Task: estimate the r2SCAN result for CdTe (in the HgTe lattice).
Answer: bulk modulus B0 39 GPa
In the lab, unstrained CdTe (F-43m) shows a bulk modulus of 42.4 GPa.

Task: estimate the PBE result for ordered AlP0.5As0.5 [Pm].
Answer: bulk modulus B0 75 GPa

Q: What does LDA give for ScCd3C [Pm-3m] (in the ScAg3C lattice) (remark: doubtful)?
A: The bulk modulus B0 is 186 GPa.

Q: What does PET-OMat-S+D3(BJ) (machine-learned potential) give for HgZn3S3Se [P3m1]?
A: The bulk modulus B0 is 66 GPa.

Task: estimate the PET-OMat-S (machine-learned potential) result for TaNbW2Al12 [Pmmm].
Answer: bulk modulus B0 131 GPa

Task: estimate the PET-OMAD-S (machine-learned potential) result for Mg2Cd4Se3Te3 [P3m1].
Answer: bulk modulus B0 42 GPa

Task: estimate the PBEsol result for ordered CdSe0.5Te0.5 [R3m].
Answer: bulk modulus B0 46 GPa

Task: estimate the PBEsol result for TiNbCN [P4/mmm].
Answer: bulk modulus B0 308 GPa

Q: What does WC give for tetragonal ZrO2?
A: The bulk modulus B0 is 206 GPa.
In experiments on ZrO2 (phase not stated), the bulk modulus is 212 GPa.

Q: What does LAK give for cubic SrTiO3 [Pm-3m]?
A: The bulk modulus B0 is 179 GPa.
In experiments on it, the bulk modulus is 179 GPa.

Task: estimate the Stillinger-Weber (force field) result for CdZn5STe5 [P3m1].
Answer: bulk modulus B0 57 GPa

Q: What does optB86b-vdW give for Ni?
A: The bulk modulus B0 is 211 GPa.
In the lab, it shows a bulk modulus of 176 GPa (fcc, commercial purity).

Task: estimate the PET-OMat-S (machine-learned potential) result for BiRu2AlO6 [R3].
Answer: bulk modulus B0 189 GPa

Q: What does rev-vdW-DF2 give for alpha-Ti [P63/mmc]?
A: The bulk modulus B0 is 118 GPa.
Experiment gives Ti (P63/mmc) a bulk modulus of 110 GPa (hcp).

Q: What does PET-OMat-S (machine-learned potential) give for ScV2N2I [P-6m2]?
A: The bulk modulus B0 is 112 GPa.

Q: What does LDA give for Cd2ZnSe3 [P3m1]?
A: The bulk modulus B0 is 60 GPa.

Task: estimate the r2SCAN result for Ga3P2As [I-4m2].
Answer: bulk modulus B0 84 GPa

Q: What does PET-OMat-S (machine-learned potential) give for Ir3MgN [Pm-3m]?
A: The bulk modulus B0 is 231 GPa.

Task: estimate the AM05 result for δ-HfN.
Answer: bulk modulus B0 290 GPa
Experimentally, it has a bulk modulus of 260 GPa.

Task: estimate the SevenNet-l3i5 (machine-learned potential) result for AuGaTe2 [P4/mmm] (P4/mmm site ordering, fraction of unlike pairs = 50%).
Answer: bulk modulus B0 57 GPa

Q: What does PET-MAD-S 1.6 (machine-learned potential) give for InGaTlSb3 [Imm2]?
A: The bulk modulus B0 is 43 GPa.

Task: estimate the PET-MAD-S 1.6 (machine-learned potential) result for Y4Al4Ge3Si [Amm2].
Answer: bulk modulus B0 82 GPa

Task: estimate the PET-OMat-S (machine-learned potential) result for SnSi5C4Ge2 [Pmm2].
Answer: bulk modulus B0 130 GPa

Task: estimate the PET-OMAD-S (machine-learned potential) result for HfTi3C4 [P-43m].
Answer: bulk modulus B0 161 GPa